Q: What does DFT-PBEsol give for Zn3HgSe4 in No. 6 (ε_biax = -1% in the (010) plane)?
A: The lattice constant a is 6.620 Å, the lattice constant b is 4.094 Å, the lattice constant c is 6.988 Å, the density is 6.247 g/cm³, the mean distance to the nearest neighbour is 2.455 Å and the shortest distance from Se to its first shell of neighbours is 2.406 Å.

Q: What does rVV10 give for ZnSnN2 in No. 187?
A: The density of states within about 0.2 eV of the Fermi level is 0.281 states/eV per atom and the mean Fermi velocity is 2.909 10⁵ m/s.

Task: estimate the PET-OMAD-S (machine-learned potential) result for PdCu5 in No. 12 (ε_biax = -0.8% in the (010) plane).
Answer: volume 11.9 Å³ per atom

Task: estimate the DFT-PBEsol result for PbGe7 in No. 38.
Answer: computed band gap 0.00 eV

Task: estimate the HSE06@PBE result for Ba2MgB6O12 in No. 148 (at 4.5 GPa).
Answer: computed band gap 7.36 eV
Experimentally, Ba2MgB6O12 (R-3) at ambient pressure has an optical gap of 6.97 eV (single crystal, UV transmission cut-off).

Q: What does RPBE+D3 give for AsAlNSb in No. 160?
A: The density of states within about 0.2 eV of the Fermi level is 0.057 states/eV per atom.

Task: estimate the DFT-r2SCAN result for Sn3N4 in No. 159 (remark: doubtful: it includes the strain energy of another functional's geometry).
Answer: energy of formation 0.21 eV per atom

Q: What does EAM (force field) give for Pt2Cu in No. 139?
A: The volume is 13.6 Å³ per atom.